compound; space group; functional; remark; result; lab value
Nb3Te4; P63/m; PBEsol; -; "PBEsol orientation-averaged coefficient of linear thermal expansion α at room temperature in the full quasiharmonic approximation 9.1 ×10⁻⁶ K⁻¹; PBEsol thermal expansion mode cancellation ratio −α_neg/α_pos at room temperature 0.0 %"; -
Li4AgH3; R-3m; vdW-DF3-opt2; -; "calculated density 2.87 g cm⁻³; ΔE vs. competing phases 29 meV atom⁻¹; DOS at the Fermi level 0.09 per eV per atom"; -
orthorhombic Rb2Po2O5; Ima2; r2SCAN; -; "calculated density 5.95 g cm⁻³; ΔE vs. competing phases 73 meV atom⁻¹; energy of cohesion 3.50 eV/atom"; -
monoclinic GePSe; C2; HSE06; -; calculated E_gap 2.30 eV; -
LiRhO3; R3c; r2SCAN; -; cell volume per atom 9.6 Å3/atom; -
3R-WSe2; R3m; HSE06; -; calculated smallest direct band-gap energy Eg,dir 2.01 eV; WSe2 (2H, P63/mmc): smallest direct gap = 1.73 eV
monoclinic SbOBr; P21/m; r2SCAN; -; cell volume per atom 26.3 Å3/atom; -
BaSn(PO4)2; C2/m; r2SCAN; -; cell volume per atom 14.2 Å3/atom; volume = 14.13 Å³/atom (293 K, diffraction)
cubic Cs2AgCeCl6; Fm-3m; r2SCAN+rVV10; the magnetic order is undecided; "max. atomic moment 0.99 μ_B; net magnetization 0.04 T; energy advantage of parallel spin alignment over the best alternative arrangement 0.0 meV per magnetic atom"; -
orthorhombic CaAu2; Imma; r2SCAN+rVV10; -; "spin polarization of the current (negative for minority spin) 0.0 %; square root of the Fermi-surface average of v_F² 8.82 10⁵ m/s; lowest intraband plasma frequency over all polarization directions 4.58 eV; resistivity–mean free path product 16.1 10⁻¹⁶ Ω m²; resistivity times electron mean free path along the axis where the product is smallest 12.7 10⁻¹⁶ Ω m²; ρλ figure of merit along the least favorable axis 22.2 10⁻¹⁶ Ω m²"; -
tetragonal CuFe2InSe4; I-42m; r2SCAN; -; "max. atomic moment 3.27 μ_B; net magnetization 0.00 T; energy advantage of parallel spin alignment over the best alternative arrangement -152 meV per magnetic atom"; -
tetragonal Ca4Pt3; P4/mmm; r2SCAN; -; E_form -0.87 eV/atom; -
BaAg2GeSe4; I222; r2SCAN+rVV10; -; "calculated density 5.84 g cm⁻³; energy of cohesion 3.77 eV/atom"; density = 5.821 g/cm³ (orthorhombic, calculated from X-ray cell)
rhombohedral ScHfI6; R-3; r2SCAN+rVV10; -; cell volume per atom 40.5 Å3/atom; -
BiAuSeBr2; Cmcm; r2SCAN+D4; -; cell volume per atom 27.6 Å3/atom; -
Tl2Ag2ThTe4; C2/m; r2SCAN, of the electrons alone, at long wavelengths; -; "linear birefringence 0.169; index of refraction 3.295"; -
Cu3TaPdTe4; P-42m; r2SCAN; -; magnetic moment per atom 0.00 μB/atom; -
CaTiO3; R-3; a search for the first reaction (r2SCAN), in part estimated by learned potentials; the crystal is unstable; energy released on reaction with ice 0.04 eV per molecule; -
cubic BaSi2Se5; Fd-3m; HSE06; -; calculated smallest direct band-gap energy Eg,dir 2.90 eV; -
rhombohedral Cd3SCl4; R3m; the Bethe-Salpeter equation (on r2SCAN's bands); -; energy of the first bright exciton relative to the lowest singlet exciton 0.000 meV; -
LaReCN2; P4/mmm; r2SCAN; -; E_form -0.41 eV/atom; -
cubic ScTaRu2; Fm-3m; PBEsol; -; "calculated density 11.44 g cm⁻³; DOS at the Fermi level 0.11 per eV per atom"; -
orthorhombic CsNaPdP2; Cmcm; r2SCAN; -; high-frequency relative permittivity 8.64; -
orthorhombic Rb3ScP2; Ibam; r2SCAN; -; "lightest principal electron mass 0.48 m0; maximum directional electron effective mass 0.63 m0; electron density-of-states effective mass 0.52 m0; CB to CB+1 separation ΔE at the CBM k-point 0.70 eV; minimum energy separation to the next conduction band for states near the CBM 0.61 eV; hole effective mass in the lightest direction 0.54 m0"; -